Crystal; Symmetry; Case; experiment; Functional; Remark; Result
Li2TaNbO6; R-3; +2% biaxial strain in the (0001) plane; -; PET-OMat-S (machine-learned potential); -; average volume per atom 11 Å³ per atom
Mn₃S₂Se; #119; -; -; LDA; not the ground state; net magnetic moment μ 2.5 μ_B/atom
GeO₄Zr; #115; -; -; PBE; -; CBM effective mass 0.24 mₑ
B1 CTi; -; -; -; PBEsol; without LO-TO splitting; maximum zone-center phonon frequency (no LO-TO splitting) 540 cm⁻¹
PtSiTi; #62; biaxially strained by +2.4% in the (100) plane, cell otherwise fixed; -; MACE-MPA-0 (machine-learned potential); -; "strain energy Es 23.89 meV/atom; avg. in-plane stress (+ = tension) 9.879 GPa"
CrIrSi; Pnma; -; -; PBE; -; net magnetic moment μ 0.0 μ_B/atom
HfTaTe₆V; #156; -; -; PBE+D3(BJ); -; "electronic density of states near the Fermi level (within about 0.2 eV) 0.611 states/eV per atom; spin polarization near the Fermi level 32.73 %; maximum site-projected spin moment 1.351 Bohr magnetons"
rutile NiF2; P42/mnm; -; volume = 11.11 Å³/atom (diffraction); MACE-MPA-0 (machine-learned potential); -; average volume per atom 11 Å³ per atom
As₃BiGa₄; #25; under 4 GPa; -; LDA; -; calculated VBM–CBM gap 0.0 eV
Ge₃MgO₄; #38; -; -; rev-vdW-DF2; -; average volume per atom 15 Å³ per atom
NbO₈SiZr₂; #82; -; -; SevenNet-0 (machine-learned potential); without LO-TO splitting; maximum zone-center phonon frequency (no LO-TO splitting) 771 cm⁻¹
PbSi3CGe3; Pmm2; -; -; PBE; -; average volume per atom 20 Å³ per atom
Ag₃Cu₃Sn₂; #6; -; -; PBE; -; "d_min(Ag–first shell) 2.734 angstrom; longest center-to-vertex distance in the Ag coordination polyhedron 3.323 angstrom"
ordered Cd₀.₅Mg₀.₅Cl₂; -; two-dimensional structure; -; rSCAN; -; calculated VBM–CBM gap 4.8 eV
ordered In₀.₅Al₀.₅N; #156; -; -; PET-OMat-S (machine-learned potential); -; average volume per atom 13 Å³ per atom
Fe₇Ni₃Rh₄; #6; -; -; PBE; doubtful: it includes the strain energy of another functional's geometry; heat of formation 0.0 eV per atom